We ran r2SCAN+rVV10 on the Mg2SnGeN4 (010) surface (Pc, No. 7) and found that its IP is 5.2 eV. When the AgHg2GaTe4 (001) surface (I-42m, No. 121) is calculated with the study of adsorption in HSE06+D4 (starting from r2SCAN+rVV10's structures) (remark: at this coverage), the E_ads(H) from HSE06+D4 is 1.27 eV. When Rb2PdSe2 (Immm, No. 71) is calculated with r2SCAN+rVV10, the atomic volume is 29 Å³ per atom. When Ti5Al2Sn (I4/mmm, No. 139) is calculated with DFT-PBEsol, the modulus of rigidity is 64 GPa and the Young's modulus E is 164 GPa. When neodymium indate perovskite is calculated with DFT (r2SCAN), the theoretical density is 7.46 g/cc and the energy above the convex hull of competing phases is -20 meV atom⁻¹. We ran the study of doping limits (r2SCAN, against HSE06's band edges) on magnesium selenate (Cmcm, No. 63) and found that its p-type Fermi-level pinning energy above the valence-band maximum is 1.26 eV. When CdI (P-3m1, No. 164) is calculated with hybrid DFT (HSE06), the calculated minimum direct energy gap is 2.40 eV and the calculated band gap including spin-orbit coupling is 2.27 eV. We ran DFT (r2SCAN) on Ba3Ge2B6O16 (P-1, No. 2) and found that its atomic volume is 12 Å³ per atom. Measurements on it find a volume of 11.74 Å³/atom (293 K, diffraction). We ran r2SCANh on CaAl2Si2-type BaCd2As2 (P-3m1, No. 164) and found that its magnetization M is 0.0 μB/atom. When Nb4VZnSb2 (I4/mcm, No. 140) is calculated with DFT (r2SCAN), the mean energy for a set of vacant lattice sites is 1.81 eV. We ran DFT (r2SCAN) on BiSc6Se5 (C2/m, No. 12) and found that its compression modulus is 82 GPa. We ran DFT (r2SCAN) on K3YF6 (P21/c) and found that its magnetization M is 0.0 μB/atom. When HfGeTe4 (Cmc21, No. 36) is calculated with r2SCAN, over all directions, the me* is 0.40 m_0. We ran DFT (r2SCAN) on Rb8Li8Mg7CrO16 (P1) and found that its compression modulus is 52 GPa. When ZnGeAsP (Cc) is calculated with hybrid DFT (HSE06), the calculated minimum direct energy gap is 1.63 eV, the calculated band gap including spin-orbit coupling is 1.57 eV, the theoretical density is 4.73 g/cc and the energy above the convex hull of competing phases is 3 meV atom⁻¹. When ScPdSn (Pnma, No. 62) is calculated with DFT (r2SCAN), the ΔHf is -0.9 eV per atom.